First-principles data

Formula & Symmetry & Case & Theory & Remark & Result & experimental value \\
\hline
Sc2Al & P63/mmc & - & LDA & - & spin magnetic moment μ$_S$ on the scandium atom 0.00 Bohr magnetons & - \\
Cr2O3 & R-3c & - & vdW-DF2 & - & mean atomic volume 10.3 Å^3/atom & volume 9.64 Å³/atom (298 K, diffraction) \\
Cl1 In1 S4 Sb2 & C2/m, no. 12 & - & PBE0 & - & mean atomic volume 25.6 Å^3/atom & volume 24.32 Å³/atom (293 K, diffraction) \\
rutile CoF$_2$ & - & - & PBEsol & - & lattice parameter a 4.621 Å; lattice constant c 3.186 Å & a = 4.7, c = 3.18 Å (rutile) \\
Ce1 Sn3 & Pm$\bar{3}$m, no. 221 & - & r²SCAN, at 300 K with vibrations & - & mean atomic volume 27.0 Å^3/atom & volume 26.14 Å³/atom (diffraction) \\
alpha-Ca & - & - & PBE+D3 & - & bulk modulus K 18 GPa & bulk modulus 17.5 GPa (298 K) \\
Ag2 K1 P1 S4 & I$\bar{4}$2m, no. 121 & - & r²SCANh & - & computed bandgap energy 2.28 eV & optical gap 2.92 eV (at an unstated temperature, from a Tauc plot) \\
anatase TiO$_2$ & - & - & vdW-DF-cx & without LO-TO splitting & highest phonon wavenumber at q = 0 (without LO–TO splitting) 614 1/cm & highest zone-centre phonon 639 cm⁻¹ (anatase, powder, Raman) \\
L21 Ru$_2$TiSn & - & - & r²SCAN0 & - & computed smallest direct gap 1.45 eV & - \\
LaCuOS & P4/nmm & - & revPBE+D3 & - & mean atomic volume 16.2 Å^3/atom & volume 17.00 Å³/atom (diffraction) \\
cubic Mg$_2$Sn & - & - & optB86b-vdW & - & bulk modulus K 43 GPa & bulk modulus 41.66 GPa (298 K, adiabatic) \\
CdCl2-type CoCl2 & R-3m & - & PBE & - & formation enthalpy -0.61 eV/atom & formation enthalpy -325.5 kJ/mol (hexagonal, 298 K) \\
orthorhombic SmAlO$_3$ & - & - & RPBE & - & mean atomic volume 11.0 Å^3/atom & volume 10.46 Å³/atom (diffraction) \\
Ba4 O10 Ru3 & Cmce, no. 64 & - & vdW-DF2 & - & formation enthalpy -2.25 eV/atom & - \\
B12 Zr1 & Fm$\bar{3}$m, no. 225 & - & r²SCAN0 & - & lattice parameter a 7.365 Å & a = 7.408 Å \\
EuZn2P2 & P-3m1 & - & LAK & - & mean atomic volume 20.5 Å^3/atom & - \\
CoSb2O6 & P42/mnm & - & HSE06+D3 & D3 may have made this false & lattice parameter a 4.632 Å; lattice constant c 9.244 Å & a = 4.649, c = 9.276 Å (powder, neutron diffraction) \\
AlOCl & Pmmn & - & r2SCAN & - & formation enthalpy -2.61 eV/atom & formation enthalpy -794.8 kJ/mol (powder, 298 K, solution calorimetry) \\
Cu1 S4 V2 & Fd$\bar{3}$m, no. 227 & - & revTPSS & - & longitudinal velocity of sound 5.82 km s⁻¹; transverse speed of sound 2.78 km s⁻¹; θ$_D$ 364 K & - \\
L12 ScPt$_3$ & Pm$\bar{3}$m, no. 221 & - & r2SCAN & - & formation enthalpy -1.12 eV/atom & formation enthalpy -380 kJ/mol \\
Co2 Sc1 & Fd$\bar{3}$m, no. 227 & - & r²SCANh & - & formation enthalpy -0.19 eV/atom & formation enthalpy -97.49 kJ/mol (powder, direct synthesis calorimetry) \\
scheelite SrWO$_4$ & - & - & optB88-vdW & - & mean atomic volume 14.8 Å^3/atom & - \\
B1 C1 Mo2 & Cmcm, no. 63 & - & vdW-DF-cx & - & lattice parameter a 3.086 Å; lattice constant b 17.399 Å; lattice constant c 3.059 Å & - \\
L12 ScRh$_3$ & - & - & LAK & - & mean atomic volume 15.6 Å^3/atom & volume 14.83 Å³/atom (diffraction) \\
Fe2 P1 & P$\bar{6}$2m, no. 189 & - & OFR2 & - & formation enthalpy -0.41 eV/atom & formation enthalpy -0.564 eV/atom (298 K) \\
gamma-Bi$_2$WO$_6$ & - & single point on the r2SCAN geometry & G0W0 from r²SCAN & - & computed bandgap energy 3.79 eV & - \\
zincblende ZnSe & - & - & AM05 & - & bulk modulus K 62 GPa & bulk modulus 62.4 GPa (zincblende) \\
rhombohedral BiFeO3 & R3c & - & vdW-DF-cx & - & formation enthalpy -1.33 eV/atom & - \\
C15 NdIr$_2$ & - & - & BEEF-vdW & - & formation enthalpy -0.71 eV/atom & formation enthalpy -203 kJ/mol (give or take 0.016, by direct synthesis calorimetry) \\
chalcopyrite ZnGeAs2 & I-42d & - & PBE0 & - & mean atomic volume 22.7 Å^3/atom & volume 22.40 Å³/atom (diffraction) \\
Ag1 In3 K2 Se6 & C2/c, no. 15 & based on the r²SCAN-rVV10 crystal structure & PBEsol-1/2 & - & computed smallest direct gap 2.33 eV & - \\
CsTa3O6(SeO3)2 & P-3m1 & on the r2SCAN structure & HISS & - & computed smallest direct gap 4.96 eV & - \\